Calculated properties

Calculations on Y$_{2}$SnC in #166 with optB86b-vdW yield a density of states within about 0.2 eV of the Fermi level of 0.343 states/eV per atom and a mean Fermi velocity of 5.478 10⁵ m/s.

Calculations on germanium in #96 (-1.5% biaxial strain in the (001) plane) with hybrid DFT (HSE06) yield a computed smallest direct gap of 1.047 eV, an energy relative to the unstrained cell of 5.264 meV/atom and a mean in-plane stress, positive in tension of -2.775 GPa.

With hybrid DFT (HSE06), we obtain for antimony pentaselenide in #15 a computed band gap of 0.00 eV.

Calculations on V2AuC in R-3m with hybrid DFT (HSE06) yield a computed band gap of 0.00 eV.

Calculations on RuRh$_{2}$Ag in #156 with DFT (LDA) (remark: doubtful: it includes the strain energy of another functional's geometry) yield an energy of formation of 0.23 eV per atom.

Calculations on AgCd$_{2}$GaSe$_{4}$ in #121 with DFT (PBEsol) yield a computed smallest direct gap of 0.318 eV. Experimentally, AgCd2GaSe4 (Pmn21) has a band gap of 1.7 eV (293 K, optical absorption edge).

With hybrid DFT (HSE06), we obtain for Zn2Hg2SeTe3 in Pmm2 a density of 6.763 g/cm³, a mean distance to the nearest neighbour of 2.639 Å, a lattice constant a of 4.408 Å, a lattice constant b of 8.846 Å, a lattice constant c of 6.257 Å and a mean distance from Zn to its 4 nearest neighbours of 2.635 Å.

With hybrid DFT (HSE06), we obtain for Cd$_{3}$HgSTe$_{3}$ in #6 a lowest optical phonon at the zone centre (negative if imaginary) of 24.33 cm⁻¹.

With DFT (PBEsol), we obtain for CsLiTeCl6 in P312 a shear modulus (Hill average) of 5.35 GPa, a Young's modulus (Hill average) of 14.15 GPa, an elastic constant C11 of 22.21 GPa, an elastic constant C12 of 9.85 GPa and an elastic constant C13 of 9.37 GPa.

Calculations on La2Al2Se3S in Cm with PET-OMat-S+D3(BJ) (machine-learned potential) yield a shear modulus (Hill average) of 37.36 GPa, a Young's modulus (Hill average) of 93.72 GPa, a highest zone-centre vibration of the computed cell of 332.6 cm⁻¹, an energy of mixing from LaAlSe2 and LaAlS2 in the Pm structure of 18.44 meV/atom, a Poisson's ratio (Hill average) of 0.254 and a longitudinal speed of sound in a polycrystal of 4.617 km/s.

Calculations on ScZrAl in #129 with DFT (PBEsol) yield a resistivity times mean free path, ρλ (in the basal plane) of 14.76 10⁻¹⁶ Ω m², a resistivity times mean free path, ρλ (along c) of 51.56 10⁻¹⁶ Ω m², a Poisson's ratio (Hill average) of 0.274, a longitudinal speed of sound in a polycrystal of 5.799 km/s, a transverse speed of sound in a polycrystal of 3.237 km/s and an elastic Debye temperature of 393.2 K.

Calculations on Hf2MoRu in P4/mmm with DFT (PBEsol) yield an elastic Debye temperature of 322.3 K.

With r²SCAN+D3(BJ)-ATM, we obtain for Al4GeHfO10 in Amm2 (at 5 GPa) a computed band gap of 4.96 eV.

Calculations on TaRh$_{2}$Al in #123 with hybrid DFT (HSE06) yield a density of states within about 0.2 eV of the Fermi level of 0.384 states/eV per atom and a mean Fermi velocity of 7.547 10⁵ m/s.

Calculations on LaCuTe in #187 with DFT (r2SCAN) yield an energy of formation of -0.89 eV per atom.

Calculations on L10 CoPt in P4/mmm with MEAM (force field) yield a lowest optical phonon at the zone centre (negative if imaginary) of 176.8 cm⁻¹.